First-principles data

Q: What does HSE06 give for AlBNP (P3m1) (P = 4 GPa)?
A: The calculated bandgap energy is 2.04 eV.

When SrSe (Fm-3m) is measured, the band gap is 3.81 eV (single crystal, optical spectra).
Q: What does GW (G0W0@PBE) give for rock-salt SrSe (Fm-3m)?
A: The calculated bandgap energy is 3.47 eV.